Calculated properties

Pt
functional: PBE
elastic constant C44: 70.43 GPa
Poisson's ratio (Voigt–Reuss–Hill average): 0.390
polycrystalline P-wave velocity: 4.002 km s⁻¹
S-wave velocity of the polycrystalline material: 1.701 km s⁻¹
Debye temperature from elastic constants: 228.8 K
experiment: C44 = 76.5 GPa (fcc), Poisson's ratio = 0.39 (298 K), longitudinal speed of sound = 3.96 km/s (298 K), transverse speed of sound = 1730 m/s (293 K), Debye temperature = 225 K

Mo2Re2S7Se (P3m1), +3% biaxial strain in the (0001) plane
functional: PBE+D3(BJ)
D(E) averaged from about 0.4 eV below to about 0.4 eV above EF: 0.464 states/eV per atom
energy relative to the unstrained structure: 15.85 meV/atom
average of the two in-plane principal stresses (tension taken as positive): 5.027 GPa

ordered Cd0.75Hg0.25Te (Pm, No. 6), under uniaxial strain of -3% in the [010] direction
functional: Stillinger-Weber (force field)
mean atomic volume: 33.5 Å^3/atom

In2TaScAs2 (F222, No. 22)
functional: PET-OMAD-S (machine-learned potential)
mean atomic volume: 18.9 Å^3/atom

NbInPb2O6 (Amm2, No. 38), under biaxial strain of -2% in the (100) plane
functional: PBE
mean atomic volume: 14.7 Å^3/atom

Ni2B (I4/mcm, No. 140), under biaxial strain of -1% in the (100) plane
functional: PBE
remark: doubtful
average of the two in-plane principal stresses (tension taken as positive): -3.689 GPa

AuPd6In (P4/mmm, No. 123)
functional: SevenNet-0 (machine-learned potential)
bulk modulus B: 145 GPa

Sc (R-3m)
functional: SCAN
D(E) averaged from about 0.2 eV below to about 0.2 eV above EF: 1.813 states/eV per atom
avg. Fermi velocity vF: 2.184 10⁵ m/s

ordered GaP0.75As0.25 (P-4m2, No. 115), under biaxial strain of -2.4% in the (001) plane, other dimensions fixed
functional: LDA
energy relative to the unstrained structure: 15.31 meV/atom
average of the two in-plane principal stresses (tension taken as positive): -5.214 GPa

CrNdCaO4 (C2/m, No. 12)
functional: PBE+U
cell length a: 11.95 angstrom
cell parameter along the b axis: 5.435 angstrom
unit cell dimension c: 5.600 angstrom
conventional-cell β: 90.40 °

NaCl-type BiSc
functional: PBEsol
D(E) averaged from about 0.2 eV below to about 0.2 eV above EF: 0.199 states/eV per atom
avg. Fermi velocity vF: 6.418 10⁵ m/s

Ga4AlSb5 (I-4)
functional: PET-MAD-S 1.6 (machine-learned potential)
mean atomic volume: 29.0 Å^3/atom

ordered SnS0.2Te0.8 (I4/mmm, No. 139)
functional: PBE
mean atomic volume: 31.4 Å^3/atom

Mn3KRb2F9 (P63/mmc, No. 194)
functional: r2SCAN
net magnetization: 0.00 μB per atom

CdK2SiSe4 (I-4, No. 82)
functional: PBE
cell length a: 7.540 angstrom
unit cell dimension c: 8.773 angstrom
volumetric mass density: 3.559 g/cm^3
mean nearest-neighbour (NN) spacing: 2.624 angstrom
minimum distance from Se to its nearest neighbors: 2.304 angstrom
longest Se–neighbour distance in the first coordination sphere: 2.304 angstrom

AlYSe3 (R-3c, No. 167)
functional: PBEsol
mean atomic volume: 22.3 Å^3/atom

hexagonal InNi2 (P63/mmc, No. 194)
functional: vdW-DF-cx
remark: doubtful: the average over energy may be far from the value at the Fermi level itself, and can even change the other way
D(E) averaged from about 0.2 eV below to about 0.2 eV above EF: 0.696 states/eV per atom

ordered W0.5Mo0.5S2 (P-6m2, No. 187), under biaxial strain of +2.25% in the (0001) plane
functional: PBE+D3(BJ)
strain along the (0001) plane normal: -0.718 %

ordered Ta0.5Nb0.5P (Imm2, No. 44), under biaxial strain of +2% in the (001) plane, other dimensions fixed
functional: PBE
energy relative to the unstrained structure: 18.53 meV/atom
average of the two in-plane principal stresses (tension taken as positive): 9.066 GPa

ordered W0.25Mo0.75Te2 (Imm2, No. 44), under 6 GPa
functional: r2SCAN+rVV10
remark: doubtful: two programs disagree under rev-vdW-DF2
hole eff. mass (directional harmonic avg.): 1.238 m0

ordered Sn0.375Ge0.625 (P-43m, No. 215)
functional: PET-OMat-S (machine-learned potential)
mean atomic volume: 28.5 Å^3/atom

Pb3Si (P3m1, No. 156)
functional: PBE
lowest optical phonon frequency at Γ (imaginary shown as negative): 11.00 cm-1

CdZnSi2O6 (R3), +3% uniaxial strain along [1-100]
functional: PET-OMAD-S (machine-learned potential)
energy relative to the unstrained structure: 7.405 meV/atom
stress along the uniaxial loading direction (positive for tension): 8.139 GPa

Pd4Se (P-421c, No. 114), under biaxial strain of -0.5% in the (001) plane
functional: LDA (VWN)
D(E) averaged from about 0.2 eV below to about 0.2 eV above EF: 0.473 states/eV per atom